Simulation summary

We ran r²SCAN+rVV10 on rhombohedral Cs2Sn2Se2S3 [R3] and found that its wavenumber of the strongest IR band is 342 cm⁻¹, its maximum IR mode intensity is 501 km/mol per formula unit, its total integrated infrared absorption intensity per unit volume is 4.61 km/mol per Å³, its fraction of the total IR intensity in the strongest line is 34 % and its highest zone-centre vibrational wavenumber excluding the longitudinal-optical (LO) shift is 351 cm⁻¹.

When wurtz-stannite Cu2MgSiS4 is calculated with DFT (r2SCAN), the wavenumber of the strongest IR band is 516 cm⁻¹, the maximum IR mode intensity is 545 km/mol per formula unit, the total integrated infrared absorption intensity per unit volume is 16.67 km/mol per Å³, the fraction of the total IR intensity in the strongest line is 22 % and the highest zone-centre vibrational wavenumber excluding the longitudinal-optical (LO) shift is 516 cm⁻¹.

When Li2MnCl4 [Imma] is calculated with PBEsol+U, the wavenumber of the strongest IR band is 232 cm⁻¹, the maximum IR mode intensity is 369 km/mol per formula unit, the total integrated infrared absorption intensity per unit volume is 12.74 km/mol per Å³, the fraction of the total IR intensity in the strongest line is 20 % and the highest zone-centre vibrational wavenumber excluding the longitudinal-optical (LO) shift is 367 cm⁻¹.

When rhombohedral S2O2Cl5 [R3] is calculated with r²SCAN+D4, the wavenumber of the strongest IR band is 1129 cm⁻¹, the maximum IR mode intensity is 881 km/mol per formula unit, the total integrated infrared absorption intensity per unit volume is 18.97 km/mol per Å³ and the highest zone-centre vibrational wavenumber excluding the longitudinal-optical (LO) shift is 1129 cm⁻¹.

When Os3As2P4 [Pnnm] is calculated with DFT (r2SCAN), the wavenumber of the strongest IR band is 281 cm⁻¹, the maximum IR mode intensity is 1202 km/mol per formula unit, the total integrated infrared absorption intensity per unit volume is 46.77 km/mol per Å³, the fraction of the total IR intensity in the strongest line is 18 % and the highest zone-centre vibrational wavenumber excluding the longitudinal-optical (LO) shift is 497 cm⁻¹.

As measured, Ga2S3 (Cc) has a highest zone-centre phonon of 407 cm⁻¹ (powder, Raman scattering). When Ga2S3 [R3m] is calculated with DFT (r2SCAN), the wavenumber of the strongest IR band is 251 cm⁻¹, the maximum IR mode intensity is 808 km/mol per formula unit, the total integrated infrared absorption intensity per unit volume is 16.65 km/mol per Å³, the fraction of the total IR intensity in the strongest line is 47 % and the highest zone-centre vibrational wavenumber excluding the longitudinal-optical (LO) shift is 429 cm⁻¹.

When monoclinic SnIrS [P21/c] is calculated with DFT-PBEsol, the wavenumber of the strongest IR band is 172 cm⁻¹, the maximum IR mode intensity is 233 km/mol per formula unit, the total integrated infrared absorption intensity per unit volume is 17.79 km/mol per Å³, the fraction of the total IR intensity in the strongest line is 24 % and the highest zone-centre vibrational wavenumber excluding the longitudinal-optical (LO) shift is 428 cm⁻¹.

In experiments on Sb2O3 (Pccn), the highest zone-centre phonon is 683.3 cm⁻¹ (powder, Raman). When orthorhombic antimony trioxide (Sb2O3) [Cmc21] is calculated with r²SCAN+D4, the wavenumber of the strongest IR band is 158 cm⁻¹, the maximum IR mode intensity is 2403 km/mol per formula unit, the total integrated infrared absorption intensity per unit volume is 54.12 km/mol per Å³ and the highest zone-centre vibrational wavenumber excluding the longitudinal-optical (LO) shift is 748 cm⁻¹.

When tetragonal beryllium arsenide (Be3As2) [P42/nmc] is calculated with r²SCAN+rVV10, the wavenumber of the strongest IR band is 341 cm⁻¹, the maximum IR mode intensity is 1563 km/mol per formula unit, the total integrated infrared absorption intensity per unit volume is 50.03 km/mol per Å³, the fraction of the total IR intensity in the strongest line is 42 % and the highest zone-centre vibrational wavenumber excluding the longitudinal-optical (LO) shift is 615 cm⁻¹.